the Y-Al-Sn compound YAlSn (#187) was studied in PET-OMat-S (machine-learned potential), where its volume equals 24 Å³ per atom.
Within MS2, the La-Ti-Ir compound LaTi$_2$Ir$_2$ (#139) is found to have a volume of 20 Å³ per atom.
the beryllium zinc selenide Be$_2$ZnSe$_3$ (#9) (+2.4% (001) biaxial strain) was studied in DFT-r2SCAN, where its volume equals 20 Å³ per atom.
ZrTaTi2Si4 (Pm) was studied in DFT-PBEsol, where its volume equals 15 Å³ per atom.
Within HISS, the Ti-Fe-Co-Al compound Ti$_2$FeCoAl$_8$ (#139) is found to have a volume of 14 Å³ per atom.
the cesium mercury indium bromide CsHgInBr$_6$ (#149) was studied in DFT-PBEsol, where its volume equals 39 Å³ per atom.
Ga$_2$In$_2$N$_3$As (#8) was studied in DFT-PBEsol, where its volume equals 16 Å³ per atom.
the scandium oxide Sc$_2$O$_3$ (#12) was studied in DFT (LDA), where its volume equals 12 Å³ per atom. Experimentally, Sc2O3 (Ia-3) has a volume of 11.92 Å³/atom (diffraction).
Within MACE-MPA-0 (machine-learned potential), Pd$_6$Ge$_2$Si (#189) is found to have a volume of 15 Å³ per atom.
KLu2TaO6 (C2/m) was studied in DFT-PBEsol, where its volume equals 13 Å³ per atom.
Ti3Mo (Imma) was studied in PET-OMAD-S (machine-learned potential), where its volume equals 16 Å³ per atom.
the Mn-Al compound MnAl (#123) was studied in HISS (remark: doubtful), where its volume equals 15 Å³ per atom.
Within PET-OMat-S (machine-learned potential), Ta$_3$Mn$_3$Ir$_3$Al$_2$Tl (#44) (-2.25% (001) biaxial strain) is found to have a volume of 15 Å³ per atom.
Within MACE-MPA-0 (machine-learned potential), YZrCu (P4/nmm) is found to have a volume of 23 Å³ per atom.
the cobalt vanadium silicide Co$_2$VSi$_2$ (#139) was studied in PET-OMat-S (machine-learned potential), where its volume equals 13 Å³ per atom.
rutile TiO$_2$ was studied in r2SCAN+D3(BJ)-ATM, where its volume equals 10 Å³ per atom. When it is measured, the volume is 10.41 Å³/atom (diffraction).